Measurements on MgB2 (P6/mmm) find a volume of 9.68 Å³/atom (diffraction).
Task: estimate the rev-vdW-DF2 result for AlB2-type magnesium diboride (space group P6/mmm, #191).
Answer: mean atomic volume 9.7 A^3/atom

Task: estimate the r2SCAN result for ReMoS2Te2 (space group P3m1, #156).
Answer: density of states within about 0.2 eV of the Fermi energy 0.409 states/eV per atom